HfNbSeSTe₂, two-dimensional (2D) nanosheet, ΔL/L0 = +4.8% along the in-plane direction orthogonal to a shortest lattice vector, other dimensions clamped; DFT-LDA; calculated band gap: 0.00 eV
zinc-blende InSb (F-43m); HSE; calculated band gap: 0.28 eV; vs experiment: band gap 0.17 eV (sphalerite, 300 K, direct)
2H-WSSe (P63mc); DFT-LDA; calculated band gap: 0.77 eV; vs experiment: WSSe (P3m1): optical gap 1.9 eV (film, 1 layer, 0 K, photoluminescence)
Zn2MoWO8 (I-4); HSE06@PBE; calculated band gap: 4.52 eV
Ru₂NiCu (#166); revTPSS; calculated band gap: 0.00 eV
ReSTe (#216); HSE06+D3(BJ); calculated band gap: 0.64 eV
Ti₄CN₃ (#65), under biaxial strain of +2% in the (001) plane; r2SCAN+rVV10; calculated band gap: 0.00 eV
Se₅S (#1), +1% strain applied along the [001] axis; DFT-LDA; calculated band gap: 0.94 eV
CdZn₂O₃ (#8), under +0.75% shear between [100] and [010]; DFT-LDA; calculated band gap: 0.16 eV
ordered Nb₀.₅Ta₀.₅ (#123), constrained to the ZrTa lattice; TPSS; calculated band gap: 0.00 eV
Mg4Se3Te (P3m1), -0.8% uniaxial strain along [1-100]; GGA-PBEsol; calculated band gap: 1.54 eV
Pt₂TlS₃ (#164), under biaxial strain of -0.75% in the (0001) plane; HSE06@PBE; calculated band gap: 1.75 eV
Co₃Pd (#187), constrained to the Co₃Cu lattice; GGA-PBE; calculated band gap: 0.00 eV
alpha-calcium fluoride, -1% strain applied along the [001] axis; DFT-LDA; calculated band gap: 6.72 eV; vs experiment: unstrained CaF2 (fluorite, Fm-3m): band gap 12.2 eV (low temperature)
LaFeSc₂O₆ (#121); GGA-PBEsol (remark: not the ground state; doubtful); calculated band gap: 0.42 eV
ordered In₀.₅Ga₀.₅S₀.₂₅Se₀.₇₅ (#156); PBE+D3(BJ); calculated band gap: 0.60 eV
In₇P₅As₂ (#5), C2 configuration, 48% heteroatomic pairs; HSEsol; calculated band gap: 0.96 eV
GaAl₆As₇ (#160); r²SCAN; calculated band gap: 1.64 eV
ScCrH₂ (#47), +2% strain applied along the [001] axis; GGA-PBEsol; calculated band gap: 0.00 eV
InGaPAs (Pm), +1.2% biaxial strain in the (100) plane; r2SCAN+D3(BJ); calculated band gap: 0.87 eV
TiO₂ (titanium dioxide) (#152), at 5 gigapascals; PBEsol0; calculated band gap: 5.85 eV; vs experiment: TiO2 (phase not stated) at ambient pressure: band gap 3.2 eV (pure)
Pb₂Hf₂N₃F₃ (#47), at 12 gigapascals; DFT-LDA; calculated band gap: 0.00 eV
ferroelectric orthorhombic hafnium oxide, +3% biaxial strain in (001), no Poisson relaxation; DFT-LDA; calculated band gap: 4.22 eV; vs experiment: unstrained HfO2 (monoclinic, P21/c): band gap 5.7 eV
wurtzite lithium chloride, under biaxial strain of -1.6% in the (0001) plane; SCAN; calculated band gap: 6.71 eV; vs experiment: unstrained LiCl (Fm-3m): band gap 9.4 eV